Calculated properties

* tetragonal BaYCo4P4 (space group No. 123), at p = 3 GPa: r²SCAN bulk modulus 132 GPa
* La5YSb6 (space group C2/m): r²SCAN volume 34.4 Å³ per atom
* SrCu2O3 (space group Cmmm), -3% uniaxial strain along [001]: HSE06 density of states within about 0.2 eV of the Fermi level 0.193 states/eV per atom
* orthorhombic Sn5Pb3Si2 (space group No. 44), -3% biaxial strain parallel to (010): r²SCAN density of states within about 0.2 eV of the Fermi level 0.134 states/eV per atom, mean in-plane stress, positive in tension -2.381 GPa
* cubic Co3Si (space group No. 221), treated as non-magnetic: HSE12s density of states within about 0.4 eV of the Fermi level 0.775 states/eV per atom
* monoclinic Ti3Se4 (space group No. 12), uniaxial strain ∥ [001]: +0.75%: PET-OMat-S (machine-learned potential) volume 19.9 Å³ per atom
* orthorhombic Ge2Si2C (space group No. 44): TM density of states within about 0.2 eV of the Fermi level 0.095 states/eV per atom
* tetragonal Pt2Ni2AgRu3 (space group No. 107), constrained to the Pt2Ni2CuRu3 lattice: HISS density of states within about 0.2 eV of the Fermi level 0.761 states/eV per atom
* tetragonal K2SrCdSb2 (space group No. 115), constrained to the Rb2SrCdSb2 lattice: r²SCAN calculated smallest direct gap 0.853 eV
* monoclinic Sr2Ca3Ir2 (space group No. 12): optB86b-vdW (remark: doubtful: it includes the strain energy of another functional's geometry) formation energy -0.27 eV per atom
* orthorhombic Sr2TaNO3 (space group No. 71), at p = 6 GPa: r²SCAN calculated band gap 1.00 eV
* tetragonal Tl3BiTe4 (space group No. 139): PET-MAD-S 1.6 (machine-learned potential) volume 33.8 Å³ per atom
* tetragonal Y2Ni3MnGe4 (space group No. 115), -2.4% biaxial strain parallel to (001): PBEsol volume 15.4 Å³ per atom
* triclinic V2MoSe6 (space group No. 2), P-1 configuration: rVV10 volume 21.1 Å³ per atom
* orthorhombic NaNCO (space group No. 63), at p = 8 GPa: SevenNet-l3i5+D3(BJ) (machine-learned potential) (remark: doubtful: it relaxed to a cell whose proportions differ from the given one's by over 8%) volume 12.4 Å³ per atom
* trigonal Fr3RbNa2BiAs (space group No. 156): HSE06 (remark: doubtful: it includes the strain energy of another functional's geometry) formation energy -0.33 eV per atom
* Hf2TiNi4Ge4 (space group Immm): HSE06 volume 14.4 Å³ per atom
* rhombohedral PtCo2Ni2Al5 (space group No. 160): LDA (remark: doubtful) magnetic moment 0.00 μB per atom
* orthorhombic Pt5NiGe3 (space group No. 38), at p = 6 GPa: r²SCAN longest distance from Ge to its first shell of neighbours 2.922 Å, change in volume -2.928 %
* rhombohedral RbYO2 (space group No. 166): PBEsol lowest optical phonon at the zone centre (negative if imaginary) 75.72 cm⁻¹, mean electronic relative permittivity 3.764, long-wavelength refractive index (mean over directions) 1.940, birefringence (extraordinary less ordinary index) -0.104
* hexagonal Hf6P2As (space group No. 189): PBEsol volume 17.9 Å³ per atom
* trigonal MgP2O6 (space group No. 162): HSE06 volume 8.6 Å³ per atom
* rhombohedral PtAuAg2 (space group No. 166): PET-MAD-S 1.6 (machine-learned potential) volume 16.8 Å³ per atom
* cubic Li2PtF6 (space group No. 225): HSE06 volume 13.2 Å³ per atom; vs measured: Li2PtF6 (P21/c): volume 11.02 Å³/atom (diffraction)
* cubic K2ZrTaO6 (space group No. 225), +2.25% biaxial strain parallel to (001): LDA volume 13.7 Å³ per atom
* tetragonal Bi8O8Te3S (space group No. 123): MACE-MPA-0 (machine-learned potential) volume 19.9 Å³ per atom
* hexagonal LaGaSn (space group No. 191): v2-sregTM reflectance at 589 nm 58.34 %, refractive index at 589 nm 2.970, extinction coefficient at 589 nm 3.571, refractive index at 193 nm 0.859, extinction coefficient at 193 nm 2.310
* monoclinic SnPt3Se8 (space group No. 12): r2SCAN+D3(BJ) volume 22.7 Å³ per atom
* tetragonal SrMgCoGa2 (space group No. 123), ferromagnetic (110) sheets with alternating magnetization: r²SCAN (remark: doubtful: the average over energy may be far from the value at the Fermi level itself, and can even change the other way) density of states within about 0.4 eV of the Fermi level 0.562 states/eV per atom
* orthorhombic ordered Hf0.75Ti0.25TaSi (space group No. 38), uniaxial strain ∥ [010]: -1%: HSE06 density of states within about 0.4 eV of the Fermi level 0.351 states/eV per atom
* cubic InI (space group No. 225), constrained to the InAt lattice: HSE06 calculated band gap 2.00 eV
* MnS (space group P63mc), on the lattice of MgS: LDA magnetic moment 2.45 μB per atom